[GGA-PBEsol] C15 ZrZn2: lattice constant a = 7.286 Å, density = 7.624 g/cm³, mean distance to the nearest neighbour = 2.724 Å, shortest distance from Zr to its first shell of neighbours = 3.021 Å, longest distance from Zr to its first shell of neighbours = 3.155 Å; vs experimental value: a = 7.393 Å, density 7.16 g/cm³ (cubic)
[PBE+D3(BJ)] Sr3Fe2O5Br2 in I4/mmm: lattice constant a = 3.925 Å, lattice constant c = 25.56 Å, density = 5.183 g/cm³, mean distance to the nearest neighbour = 2.306 Å, shortest distance from Sr to its first shell of neighbours = 2.537 Å, longest distance from Sr to its first shell of neighbours = 2.870 Å; vs experimental value: a = 3.955, c = 25.415 Å (diffraction)
[GGA-PBEsol] ordered Sn0.125Si0.875C in No. 160: lattice constant a = 3.140 Å, lattice constant c = 61.85 Å, density = 3.880 g/cm³, mean distance to the nearest neighbour = 1.894 Å
[GGA-PBEsol] Cs2CoSe2 in No. 72 (remark: not the ground state): lattice constant a = 7.343 Å, lattice constant b = 14.13 Å, lattice constant c = 6.422 Å, density = 4.811 g/cm³, mean distance to the nearest neighbour = 2.845 Å
[GGA-PBEsol] NdFeO3 in No. 221, at 5 GPa (remark: not the ground state): lattice constant a = 3.738 Å, density = 7.891 g/cm³, mean distance to the nearest neighbour = 2.024 Å, shortest distance from Nd to its first shell of neighbours = 2.643 Å, longest distance from Nd to its first shell of neighbours = 2.643 Å, change in volume = -2.354 %; vs experimental value: NdFeO3 (Pnma) at ambient pressure: density 6.96 g/cm³ (single crystal, X-ray density, X-ray diffraction)
[GGA-PBEsol] orthorhombic LaScO3 in No. 62: lattice constant a = 5.764 Å, lattice constant b = 8.039 Å, lattice constant c = 5.639 Å, density = 5.894 g/cm³, mean distance to the nearest neighbour = 2.144 Å, shortest distance from La to its first shell of neighbours = 2.367 Å; vs experimental value: a = 5.794, b = 8.095, c = 5.678 Å (295 K, on the paper's own axes), density 5.786 g/cm³ (perovskite, from unit-cell volume)
[GGA-PBE] YCu4Al8 in No. 139: lattice constant a = 8.804 Å, lattice constant c = 5.137 Å, density = 4.662 g/cm³, mean distance to the nearest neighbour = 2.636 Å; vs experimental value: a = 8.748, c = 5.146 Å (Mn12Th type)
[GGA-PBEsol] ordered Sn0.5GeSi1.5N4 in No. 6: lattice constant a = 7.930 Å, lattice constant b = 3.044 Å, lattice constant c = 7.990 Å, density = 4.545 g/cm³, mean distance to the nearest neighbour = 1.776 Å, β of the conventional cell = 119.3 °
[GGA-PBE] Ba2HgB2O6 in R-3m, at 8 GPa: lattice constant a = 5.434 Å, lattice constant c = 17.14 Å, density = 6.741 g/cm³, mean distance to the nearest neighbour = 1.717 Å, shortest distance from O to its first shell of neighbours = 1.382 Å, longest distance from O to its first shell of neighbours = 1.382 Å
[GGA-PBEsol] NbMnN in No. 109, +1% biaxial strain in the (001) plane: lattice constant a = 4.177 Å, lattice constant c = 7.860 Å, density = 7.838 g/cm³, mean distance to the nearest neighbour = 1.996 Å, shortest distance from Nb to its first shell of neighbours = 2.095 Å, longest distance from Nb to its first shell of neighbours = 2.122 Å
[GGA-PBE] TaVO5 in No. 6, at 5 GPa: lattice constant a = 3.778 Å, lattice constant b = 3.623 Å, lattice constant c = 6.295 Å, density = 6.059 g/cm³, mean distance to the nearest neighbour = 1.828 Å, shortest distance from V to its first shell of neighbours = 1.669 Å
[GGA-PBEsol] GeAs2S2Te2 in No. 8, at 2 GPa: lattice constant a = 12.54 Å, lattice constant b = 5.439 Å, lattice constant c = 10.97 Å, density = 5.378 g/cm³, mean distance to the nearest neighbour = 2.447 Å, shortest distance from As to its first shell of neighbours = 2.221 Å
[PBE+D3(BJ)] ZrPCl in P3m1, -1.6% biaxial strain in the (0001) plane: lattice constant a = 3.603 Å, lattice constant c = 5.961 Å, density = 3.906 g/cm³, mean distance to the nearest neighbour = 2.564 Å, shortest distance from Zr to its first shell of neighbours = 2.493 Å, longest distance from Zr to its first shell of neighbours = 2.704 Å
[GGA-PBEsol] FePt2Ni in No. 65: lattice constant a = 5.401 Å, lattice constant b = 7.176 Å, lattice constant c = 2.697 Å, density = 16.04 g/cm³, mean distance to the nearest neighbour = 2.619 Å, shortest distance from Fe to its first shell of neighbours = 2.619 Å; vs experimental value: FePt2Ni (ferronickelplatinum, P4/mmm): density 15.39 g/cm³ (calculated from X-ray cell)
[GGA-PBE] Mg2Zn2Si4P3N5 in No. 1: lattice constant a = 5.359 Å, lattice constant b = 5.997 Å, lattice constant c = 6.901 Å, density = 3.405 g/cm³, mean distance to the nearest neighbour = 1.945 Å, shortest distance from P to its first shell of neighbours = 2.220 Å
[DFT-LDA] BaSrZr2O6 in Pmm2, -2.4% uniaxial strain along [001]: lattice constant a = 4.144 Å, lattice constant b = 8.285 Å, lattice constant c = 4.046 Å, density = 6.018 g/cm³, mean distance to the nearest neighbour = 2.213 Å, shortest distance from Zr to its first shell of neighbours = 2.023 Å
[r²SCAN] NbMo in No. 35: lattice constant a = 3.214 Å, lattice constant b = 4.584 Å, lattice constant c = 13.61 Å, density = 9.388 g/cm³, mean distance to the nearest neighbour = 2.742 Å, shortest distance from Mo to its first shell of neighbours = 2.685 Å
[GGA-PBEsol] Ge2Si9C in No. 156, -0.8% biaxial strain in the (0001) plane: lattice constant a = 3.720 Å, lattice constant c = 18.73 Å, density = 3.032 g/cm³, mean distance to the nearest neighbour = 2.243 Å, shortest distance from Si to its first shell of neighbours = 1.921 Å, longest distance from Si to its first shell of neighbours = 2.423 Å
[DFT-LDA] FeB-type TiSi in No. 62: lattice constant a = 6.407 Å, lattice constant b = 3.597 Å, lattice constant c = 4.931 Å, density = 4.438 g/cm³, mean distance to the nearest neighbour = 2.453 Å, shortest distance from Ti to its first shell of neighbours = 2.525 Å; vs experimental value: a = 6.55, b = 3.64, c = 4.99 Å (published cell of synthetic TiSi, on the paper's own axes), density 4.21 g/cm³ (X-ray)
[GGA-PBEsol] CdZnSn2O6 in R3: lattice constant a = 5.415 Å, lattice constant c = 14.42 Å, density = 6.956 g/cm³, mean distance to the nearest neighbour = 2.065 Å
[r²SCAN] W2NbCrN4 in P3m1, +2% biaxial strain in the (0001) plane: lattice constant a = 2.897 Å, lattice constant c = 22.23 Å, density = 11.69 g/cm³, mean distance to the nearest neighbour = 2.149 Å, shortest distance from W to its first shell of neighbours = 2.136 Å, longest distance from W to its first shell of neighbours = 2.275 Å
[r2SCAN+D3(BJ)] PHF2 in No. 19, at 3 GPa: lattice constant a = 4.040 Å, lattice constant b = 5.819 Å, lattice constant c = 7.190 Å, density = 2.750 g/cm³, mean distance to the nearest neighbour = 1.503 Å, shortest distance from H to its first shell of neighbours = 1.398 Å
[PBE+U] Co3ZnFe8O16 in No. 115: lattice constant a = 6.026 Å, lattice constant c = 8.525 Å
[GGA-PBE] Pd2Ni2GeSi3 in Pm: lattice constant a = 5.476 Å, lattice constant b = 3.445 Å, lattice constant c = 5.964 Å, density = 7.189 g/cm³, mean distance to the nearest neighbour = 2.358 Å, β of the conventional cell = 90.43 °
[GGA-PBEsol] L12 Fe3Al, no spin: lattice constant a = 3.524 Å, density = 7.383 g/cm³, mean distance to the nearest neighbour = 2.492 Å; vs experimental value: Fe3Al (DO3, Fm-3m): density 6720 kg/m³ (nominal Fe3Al, alloy listed with about 2.5 wt% Cr and 1 wt% Nb)
[PBE+D3(BJ)] TaSn2Se6 in P-3m1: lattice constant a = 3.709 Å, lattice constant c = 18.20 Å, density = 6.831 g/cm³, mean distance to the nearest neighbour = 2.679 Å, shortest distance from Se to its first shell of neighbours = 2.646 Å, longest distance from Se to its first shell of neighbours = 2.697 Å
[r²SCAN] ordered HgS0.5Se0.5 in No. 166: lattice constant a = 3.986 Å, lattice constant c = 19.58 Å, density = 9.470 g/cm³, mean distance to the nearest neighbour = 2.804 Å
[r²SCAN] LaHfNO2 in No. 51: lattice constant a = 5.924 Å, lattice constant b = 3.973 Å, lattice constant c = 5.948 Å, density = 8.621 g/cm³, mean distance to the nearest neighbour = 2.149 Å, shortest distance from O to its first shell of neighbours = 2.034 Å
[GGA-PBEsol] NbWO4 in No. 65, +1.2% biaxial strain in the (001) plane: lattice constant a = 7.072 Å, lattice constant b = 7.124 Å, lattice constant c = 2.741 Å, density = 8.195 g/cm³, mean distance to the nearest neighbour = 2.008 Å, shortest distance from W to its first shell of neighbours = 1.971 Å
[GGA-PBEsol] TiSn3S6Se2 in Cm, -1.2% biaxial strain in the (001) plane: lattice constant a = 12.22 Å, lattice constant b = 7.419 Å, lattice constant c = 7.184 Å, density = 4.594 g/cm³, mean distance to the nearest neighbour = 2.502 Å, shortest distance from S to its first shell of neighbours = 2.363 Å
[DFT-LDA] ordered Zr0.5Ti0.5N in No. 166, +2% biaxial strain in the (0001) plane: lattice constant a = 3.150 Å, lattice constant c = 14.83 Å, density = 6.534 g/cm³, mean distance to the nearest neighbour = 2.178 Å, shortest distance from Ti to its first shell of neighbours = 2.156 Å, longest distance from Ti to its first shell of neighbours = 2.156 Å
[GGA-PBEsol] Ge2N2O in No. 36: lattice constant a = 9.344 Å, lattice constant b = 5.783 Å, lattice constant c = 5.127 Å, density = 4.538 g/cm³, mean distance to the nearest neighbour = 1.790 Å; vs experimental value: a = 9.312, b = 5.755, c = 5.105 Å (time-of-flight neutron diffraction, on the paper's own axes)